| compound | symmetry | case | lab value | functional | remark | result |
|---|---|---|---|---|---|---|
| Cd3Zn3S5Se | P3m1 | - | - | HSE06@PBE | - | computed minimum direct energy gap 2.167 eV |
| NaCoVF6 | P321 | - | - | PBE+U | - | largest on-site spin moment 2.810 Bohr magnetons |
| Cu | Fm-3m | - | shear modulus = 44 GPa (approximate value), Young's modulus = 124 GPa (wire), C11 = 168.4 GPa (cubic, single crystal, 298 K), C12 = 121.4 GPa (single crystal, 300 K), C44 = 75.3 GPa (fcc, single crystal, 298 K), Poisson's ratio = 0.35 (annealed) | EAM (force field) | - | GH 47.98 GPa; Hill-averaged Young's modulus 129.0 GPa; elastic constant C11 170.0 GPa; elastic constant C12 121.8 GPa; elastic constant C44 75.83 GPa; Hill-averaged Poisson ratio 0.344 |
| Laves phase Bi2K | - | - | - | GGA-PBE | doubtful | DOS near EF (about ±0.2 eV) 0.625 states/eV per atom |
| Hf3O8Si | C2/m | - | - | GGA-PBEsol | - | computed minimum direct energy gap 2.700 eV |
| CaCo2O4 | Cmcm | - | - | MACE-MPA-0 (machine-learned potential) | - | V/N 11 A^3/atom |
| HfTaNbZrO8 | Cmm2 | +3% uniaxial strain along [100] | - | r²SCAN | - | V/N 13 A^3/atom |
| Al2Au2Th | P4/nmm | (110) in-plane biaxial strain of +1.5% | - | TPSS | - | DOS near EF (about ±0.2 eV) 0.410 states/eV per atom; strain energy Es 5.397 meV/atom; average in-plane stress (tensile positive) 2.812 GPa |
| HfS2Se2Sn | - | 2D sheet | - | r²SCAN | doubtful | E_vac − E_VBM 6.3 eV |
| CuTa | P4/mmm | - | - | r²SCAN | - | computed energy gap 0.0 eV |
| chalcopyrite As2SiZn | I-42d | - | - | GGA-PBE | - | V/N 22 A^3/atom |
| YNbSe2Te2 | P-6m2 | - | - | r2SCAN+D3(BJ) | doubtful | DOS near EF (about ±0.2 eV) 0.902 states/eV per atom |
| Ge2Ni3PdSi2 | Pm | - | - | GGA-PBE | - | cell parameter a 5.396 Å; length of lattice vector b 3.444 Å; lattice constant c 5.914 Å; volumetric mass density 7.312 g/cm3; mean distance to the closest neighbouring atom 2.350 Å; β angle of the conventional unit cell 90.54 degrees |
| ZnAl | R-3m | +3% biaxial strain in the (0001) plane, other dimensions held | - | LDA | - | DOS near EF (about ±0.2 eV) 0.308 states/eV per atom; average electron speed at the Fermi level 14.24 10⁵ m/s |
| Ga2SeTe | P-6m2 | -3% biaxial strain parallel to (0001), zero out-of-plane strain | - | PBE+D3(BJ) | - | mean distance to the closest neighbouring atom 2.492 Å; shortest Se–X distance (X in the first shell) 2.492 Å; maximum first-shell Se–neighbour separation r_max 2.492 Å |
| TaW3 | Ama2 | - | - | r2SCAN+rVV10 | - | V/N 17 A^3/atom |